Simulation summary

When ordered Ba0.5Sr0.5ZrO3 (P4/mmm) (-4.5% biaxial strain in the (001) plane) is calculated with WC, the calculated E_gap is 3.13 eV.
When IrCoAl2 (P4/mmm) is calculated with r2SCAN, the N(E) within ~0.2 eV of EF is 0.214 states/eV per atom, the ⟨vF⟩ is 6.485 10⁵ m/s, the spin polarisation in the vicinity of the Fermi level is 38.18 % and the maximum site-projected spin moment is 0.645 μ_B.
We ran r2SCAN on CoRu2 (Fm-3m) (on the lattice of CoCu2) and found that its calculated E_gap is 0.00 eV.
When InS (P63/mmc) (on the lattice of InSe) is calculated with PET-OMat-S+D3(BJ) (machine-learned potential), the compression modulus is 12 GPa.
When FeNiSi2 (Pmn21) (-4.5% biaxial strain in the (001) plane) is calculated with PBEsol, the calculated minimum direct band gap is 0.218 eV.
We ran r2SCAN on CsInMoS4 (F-43m) and found that its formation enthalpy is -0.59 eV atom⁻¹.
We ran PBE on CsCl-type CuSc and found that its N(E) within ~0.2 eV of EF is 0.693 states/eV per atom and its ⟨vF⟩ is 4.804 10⁵ m/s.
When LiScF4 (R-3m) is calculated with SevenNet-l3i5 (machine-learned potential) (remark: without LO-TO splitting), the highest Γ-point phonon frequency is 492 cm⁻¹.
We ran LDA on a sheet of InSe and found that its electron affinity χ is 3.95 eV.
When rock-salt scandium(III) nitride (-3% biaxial strain in the (001) plane) is calculated with PBEsol (remark: without LO-TO splitting), the highest Γ-point phonon frequency is 403 cm⁻¹. When ScN (Fm-3m) is measured, the highest zone-centre phonon is 340.7 cm⁻¹ (film, spectroscopic ellipsometry).
We ran optB88-vdW on paraguanajuatite (dibismuth triselenide) (at 6 GPa) (remark: without LO-TO splitting) and found that its highest Γ-point phonon frequency is 193 cm⁻¹. When Bi2Se3 (R-3m) at ambient pressure is measured, the highest zone-centre phonon is 177.7 cm⁻¹ (4 K, Raman scattering).
We ran r2SCAN+rVV10 on SnCd2F6 (Cmmm) (remark: doubtful: it includes the strain energy of another functional's geometry) and found that its total-energy difference E − E(ordered I4/mmm) is -1.509 meV per atom.
When ordered Mg0.375Cd0.125Zn0.5O (Pm) is calculated with PBEsol+D3(BJ), the electron effective mass is 0.20 m_0.
We ran PET-OMAD-S (machine-learned potential) on Ga2SbCl (P-6m2) (remark: doubtful: it includes the strain energy of another functional's geometry) and found that its formation enthalpy is -0.16 eV atom⁻¹.
We ran PBE on ordered Mg0.2Cd0.4Zn0.4S (R3m) (at 4 GPa) and found that its static εr is 8.5.
When Li2Cu2WS4 (I-42m) is calculated with PBE, the ρ is 4.561 g/cm3, the mean nearest-neighbour distance is 2.347 angstrom, the a-axis lattice constant is 5.758 angstrom, the unit cell dimension c is 9.950 angstrom and the average nearest-neighbor distance at the 4-coordinate W site is 2.307 angstrom.
We ran PBE on lithium niobite (P63/mmc) (+0.5% biaxial strain in the (0001) plane) and found that its strain along the (0001) plane normal is -0.163 %.
We ran PBE on ordered In0.8Al0.2P (R3m) (-2% biaxial strain in the (0001) plane) and found that its volume per atom is 24.5 Å³ per atom.
We ran PBEsol on SnGeSi (C2/m) (+1% biaxial strain in the (001) plane, other dimensions held) and found that its N(E) within ~0.2 eV of EF is 0.084 states/eV per atom, its strain energy is 2.061 meV per atom and its mean in-plane stress (negative in compression) is 1.420 GPa.
We ran HSE06@PBE on calcite-type gallium orthoborate (-0.5% uniaxial strain along [1-100]) and found that its calculated E_gap is 6.07 eV.
We ran LAK on sarcopside-type Ni3P2O8 (P21/c) (+3% uniaxial strain along [010]) and found that its maximum site-projected spin moment is 1.742 μ_B.
When GaB5N4P2 (Amm2) is calculated with LDA (remark: doubtful), the hole effective mass (harmonic mean over directions) is 0.409 m_0.
We ran PBE on tetragonal perovskite lead(II) titanate (-1.5% uniaxial strain along [110]) and found that its strain energy is 1.654 meV per atom and its uniaxial stress (tension positive) is -2.547 GPa.
When ZrWSb2O2 (Cm) is calculated with PBE, the ρ is 6.827 g/cm3, the mean nearest-neighbour distance is 2.239 angstrom, the a-axis lattice constant is 19.55 angstrom, the b-axis length is 3.723 angstrom, the unit cell dimension c is 7.900 angstrom and the cell angle beta (conventional cell) is 111.3 deg.